Simulation summary

| Formula | Symmetry | Theory | Formation energy [eV per atom] | measured |
|---|---|---|---|---|
| KYTe2 | R-3m | hybrid DFT (HSE06) | -1.6 | - |
| CaCu2 | Imma | rev-vdW-DF2 | -0.2 | - |
| SeI2 | P42/mnm | rev-vdW-DF2 | 0.1 | - |
| Hf2SbN2 | I4/mmm | DFT-PBE | -1.1 | - |
| Rb6CdBr8F32 | P222 | r²SCAN+rVV10 | -1.7 | - |
| BeGeN2 | Pna21 | DFT (r2SCAN) | -0.8 | - |
| ullmannite (NiSbS) | - | r²SCAN+rVV10 | -0.4 | - |
| CaCeSi4 | P6/mmm | DFT (r2SCAN) | -0.5 | - |
| Li8Pt4GaSb3 | P-43m | DFT (r2SCAN) | -0.7 | - |
| orthorhombic CaSiN2 | - | DFT (r2SCAN) | -1.4 | - |
| YAlSn2 | P4/mmm | DFT-PBEsol | -0.5 | - |
| Sc2GaC | P63/mmc | DFT-PBE | -0.5 | - |
| SrCaPd10H | Cmmm | r²SCAN+rVV10 | -0.3 | - |
| Sr3Co(CN)3 | P63/m | DFT (r2SCAN) | -0.7 | - |
| LuMgF5 | Pmma | DFT (r2SCAN) | -4.1 | - |
| SrCuSn3 | I4mm | DFT (r2SCAN) | -0.3 | - |
| Cs2NaCeCl6 | Fm-3m | r²SCAN+rVV10 | -2.5 | formation enthalpy = -2389 kJ/mol (ideal cryolite (elpasolite), cubic, single crystal, 298 K, solution calorimetry with thermochemical cycle) |
| Ba5CaC12O12N12 | R32 | r²SCAN+rVV10 | -1.4 | - |
| Cs3TlBr4 | Pmmm | r²SCAN+rVV10 | -1.8 | - |
| CuGa2Si2As5 | C2 | DFT (r2SCAN) | -0.2 | - |
| BeB2 | P63/mmc | DFT (r2SCAN) | 0.1 | BeB2 (phase not stated): formation enthalpy = -15.5 kcal/mol (298 K) |
| ScMo2C3 | Immm | DFT (r2SCAN) | -0.3 | - |
| CaCuI | P-3m1 | rev-vdW-DF2 | -0.8 | - |
| Li3MoF6 | R32 | r²SCAN+U | -2.9 | - |